First-principles data

We ran PET-OMat-S (machine-learned potential) on L10 CoPt (ε_[001] = +1%, uniaxial) and found that its mean atomic volume is 14 Å3/atom. Experimentally, unstrained CoPt (P4/mmm) has a volume of 13.34 Å³/atom (diffraction).

We ran DFT-PBEsol on CoPd₅ (P6̄m2, hexagonal) ((0001) plane strained biaxially by +1.6%) and found that its average DOS within approximately ±0.2 eV of the Fermi level is 1.405 states/eV per atom, its DOS spin polarization near E_F is -49.26 %, its maximum spin magnetic moment on a single atom is 2.059 μ_B, its energy difference ΔE with respect to the unstrained lattice is 7.028 meV per atom and its ⟨σ_∥⟩ (tension positive) is 4.934 GPa.

We ran DFT-r2SCAN on Ba₂SrFeO₆ (Fm3̄m, cubic) and found that its elastic modulus C44 is 26.82 GPa, its maximum spin magnetic moment on a single atom is 2.495 μ_B, its ν_VRH is 0.332, its aggregate compressional wave velocity V_P is 5.454 km s⁻¹, its S-wave velocity of the polycrystalline material is 2.737 km s⁻¹ and its θ_D from the mean sound velocity is 370.9 K.

When ordered Mg₀.₅Cd₀.₅Se (C2/m, monoclinic) is calculated with MS0, the theoretical VBM–CBM gap is 0.6 eV.

We ran DFT-r2SCAN on Sc₄Pd₄Cu₄Ga₂AlIn (I4̄2m, tetragonal) and found that its average DOS within approximately ±0.4 eV of the Fermi level is 0.472 states/eV per atom.

We ran DFT-r2SCAN on CrNb₉ (P4/mmm, tetragonal) (constrained to the TiNb₉ lattice) and found that its average nearest-neighbor distance is 2.835 Å and its mean Cr-site bond distance (CN = 8) is 2.766 Å.

We ran DFT-r2SCAN on Zr4Si5Ge3 (Cm) and found that its enthalpy of formation is -0.6 eV atom⁻¹.

When Ag₂HfSeO₆ (Fm3̄m, cubic) is calculated with DFT-r2SCAN (remark: doubtful: two programs disagree under PBEsol), the directional harmonic mean hole mass ⟨1/m_h*⟩⁻¹ is 2.891 mₑ.

We ran DFT-PBEsol on TaSi₃C₄ (R3m, rhombohedral) and found that its average DOS within approximately ±0.2 eV of the Fermi level is 0.334 states/eV per atom.

We ran DFT-HSE06 on LaN₂ (Fm3̄m, cubic) and found that its average DOS within approximately ±0.2 eV of the Fermi level is 1.085 states/eV per atom and its average v_F is 3.954 10⁵ m/s.

We ran DFT-r2SCAN on Ni4B3 (Pnma) (at 9 GPa) and found that its mean atomic volume is 8 Å3/atom. In experiments on Ni4B3 (Pnma) at ambient pressure, the volume is 8.36 Å³/atom (diffraction).

When SiGe7 (P-4m2) (+3% uniaxial strain along [001], other dimensions held) is calculated with MACE-MPA-0 (machine-learned potential), the energy difference ΔE with respect to the unstrained lattice is 7.164 meV per atom and the σ (uniaxial, tension positive) is 3.208 GPa.

We ran OFR2 on TaAu₅ (P4/mmm, tetragonal) (ε_[100] = -0.75%, uniaxial) and found that its mean atomic volume is 17 Å3/atom.

When BaSrSbI (R3m) is calculated with PBEsol+D3(BJ), the enthalpy of formation is -1.5 eV atom⁻¹.

We ran DFT-HSE06 on HfMoO₅ (Amm2, orthorhombic) (external pressure of 2 GPa) (remark: doubtful) and found that its theoretical VBM–CBM gap is 0.2 eV.

We ran PET-OMat-S (machine-learned potential) on RbTiSe₂ (C2/c, monoclinic) and found that its Voigt–Reuss–Hill shear modulus is 5.56 GPa, its E_Hill is 14.52 GPa, its ν_VRH is 0.305, its aggregate compressional wave velocity V_P is 2.379 km s⁻¹, its S-wave velocity of the polycrystalline material is 1.259 km s⁻¹ and its θ_D from the mean sound velocity is 128.8 K.

We ran rMS-RPBEl on NiZrO₃ (R3̄, rhombohedral) and found that its maximum spin magnetic moment on a single atom is 1.658 μ_B.

When MgSr (Pm3̄m, cubic) is calculated with TPSS, the enthalpy of formation is 0.0 eV atom⁻¹.

We ran rVV10 on tetragonal CHN (I4mm, tetragonal) (remark: doubtful) and found that its directional harmonic mean hole mass ⟨1/m_h*⟩⁻¹ is 2.664 mₑ.

We ran PET-OMAD-S (machine-learned potential) on NaBaHgBi (F4̄3m, cubic) ((111) plane strained biaxially by +1.5%) and found that its mean atomic volume is 33 Å3/atom.

We ran PET-MAD-S 1.6 (machine-learned potential) on Cs₃PO₂S₂ (Imm2, orthorhombic) (remark: without LO-TO splitting) and found that its highest phonon wavenumber at q = 0 (without LO–TO splitting) is 1073 1/cm.

We ran TASK on C4H12Br4FeP (F-43m) (+1% biaxial strain in the (001) plane) and found that its maximum spin magnetic moment on a single atom is 3.991 μ_B.

When Sc₂RuPt (Fm3̄m, cubic) is calculated with vdW-DF-C09, the elastic modulus C44 is 72.61 GPa, the ν_VRH is 0.328, the aggregate compressional wave velocity V_P is 5.066 km s⁻¹, the S-wave velocity of the polycrystalline material is 2.561 km s⁻¹ and the θ_D from the mean sound velocity is 336.2 K.

We ran DFT-r2SCAN on Ba₂IrS₆ (Fm3̄m, cubic) and found that its enthalpy of formation is -0.9 eV atom⁻¹.

We ran EAM (force field) on CoNi4 (R-3m) and found that its mean atomic volume is 11 Å3/atom.

We ran DFT-HSE06 on LaCuPb (P6₃mc, hexagonal) ((101̄0) plane strained biaxially by +0.75%) and found that its theoretical VBM–CBM gap is 0.0 eV.

We ran HSE06+D3 on C₄H₅NO₄S (P1̄, triclinic) (+4.5% (001) biaxial strain, out-of-plane dimension fixed) and found that its theoretical VBM–CBM gap is 5.1 eV.

When In₂AlSb₂As (P3m1, trigonal) is calculated with DFT (LDA), the enthalpy of formation is -0.1 eV atom⁻¹.

We ran HSE12 on TaMo15 (Pm-3m) (+1.5% biaxial strain in the (001) plane) and found that its average DOS within approximately ±0.4 eV of the Fermi level is 0.401 states/eV per atom and its ⟨σ_∥⟩ (tension positive) is 8.510 GPa.

We ran TM on SnW₃Se₅Te₃ (P3m1, trigonal) (remark: doubtful: it includes the strain energy of another functional's geometry) and found that its enthalpy of formation is -0.1 eV atom⁻¹.

We ran DFT-r2SCAN on Ti4Co2LiIn4 (P2/m) and found that its theoretical density is 6.667 g cm⁻³, its average nearest-neighbor distance is 2.549 Å, its lattice parameter a is 7.351 Å, its b lattice parameter is 3.072 Å, its c lattice constant is 8.556 Å and its lattice parameter β (conventional cell) is 91.18 °.

When HfTiN₂O (I4mm, tetragonal) is calculated with DFT-HSE06, the bulk modulus B_0 is 177 GPa.